Calculated properties

[HSE06] MnP-type platinum silicide: calculated VBM–CBM gap = 0.00 eV; vs lab value: band gap = 0 eV (B31, a metal, no gap)
[LDA+U] ZnRb2Cl2Br2 (No. 139): calculated VBM–CBM gap = 2.61 eV
[HSE06] Ga2Ni3Mn (No. 164), -0.75% biaxial strain in the (0001) plane: calculated VBM–CBM gap = 0.00 eV
[optPBE-vdW] HfBe5 (No. 191): calculated VBM–CBM gap = 0.00 eV
[SOGGA] Al4GaInPd4 (No. 12), -3% uniaxial strain along [001], other dimensions held: calculated VBM–CBM gap = 0.00 eV
[PBEsol] CsHgBiF6 (P3): calculated VBM–CBM gap = 2.62 eV
[HSE06] ordered Ga0.5Al0.5N (No. 160), +2.4% biaxial strain in the (0001) plane: calculated VBM–CBM gap = 3.65 eV
[SG4] PdRb2Te2 (No. 71): calculated VBM–CBM gap = 0.51 eV
[HSE12s] Ag3YMg2 (No. 123), on the lattice of Mg2YPd3: calculated VBM–CBM gap = 0.00 eV
[HSE03] Pt2TiGe3 (No. 6): calculated VBM–CBM gap = 0.00 eV
[DSH] Sr2CdO3 (Imm2), +1.6% biaxial strain in the (001) plane: calculated VBM–CBM gap = 3.79 eV
[HISS] RhTeS2 (No. 12), +0.8% biaxial strain in the (001) plane: calculated VBM–CBM gap = 0.00 eV
[HISS] InZn2Sr (No. 216): calculated VBM–CBM gap = 0.00 eV
[HSE06] Zr3CuAu2Ga3Sn3 (P-1): calculated VBM–CBM gap = 0.00 eV
[PBEsol] Pd4Nb (No. 87), -1% biaxial strain in the (001) plane: calculated VBM–CBM gap = 0.00 eV
[HSE06] ordered AlAs0.5Sb0.5 (No. 156), -3.6% biaxial strain in the (10-10) plane: calculated VBM–CBM gap = 0.58 eV
[HISS] As2Se3 (C2/m), +3% uniaxial strain along [100]: calculated VBM–CBM gap = 1.35 eV; vs lab value: unstrained As2Se3 (amorphous): optical gap = 1.76 eV (Tauc plot)
[HSE06] HfMgSiO5 (No. 9), at 8 GPa: calculated VBM–CBM gap = 6.30 eV
[PBEsol] AlTaHfC (No. 187): calculated VBM–CBM gap = 0.00 eV
[rVV10] rock-salt strontium oxide: calculated VBM–CBM gap = 3.24 eV; vs lab value: band gap = 6.0 eV (NaCl type, approximate)
[r²SCAN+D3(BJ)+SOC] TlZnF6 (No. 2): calculated VBM–CBM gap = 0.00 eV
[PBEsol] Al2AuZr (No. 123), on the lattice of ZrAuGa2: calculated VBM–CBM gap = 0.00 eV
[HSE06] In3GaP3Bi (No. 25): calculated VBM–CBM gap = 0.00 eV
[LDA] Tl3OCl (C2/m): calculated VBM–CBM gap = 0.17 eV
[AM05] ordered Ge1.5Sn1.5C (No. 8): calculated VBM–CBM gap = 0.00 eV
[DD-RSH-CAM] Y2Ge2O7 (C2/m): calculated VBM–CBM gap = 7.94 eV
[PBEsol+U] GaAlCu2Te4 (No. 82): calculated VBM–CBM gap = 0.97 eV; vs lab value: GaAlCu2Te4 (alloy, I-42d): band gap = 1.65 eV (film, optical absorption)
[TM] Nb5Ta4 (No. 164), on the lattice of Ta4W5: calculated VBM–CBM gap = 0.00 eV
[PBEsol0] TlRb2NO4 (No. 44): calculated VBM–CBM gap = 4.96 eV
[HSE06] CsNbCl6 (R-3): calculated VBM–CBM gap = 3.47 eV
[HSE06] MgCd3Se4 (P-43m): calculated VBM–CBM gap = 2.01 eV
[HSE06] Al7As5Sb2 (R3m), at 3 GPa: calculated VBM–CBM gap = 1.04 eV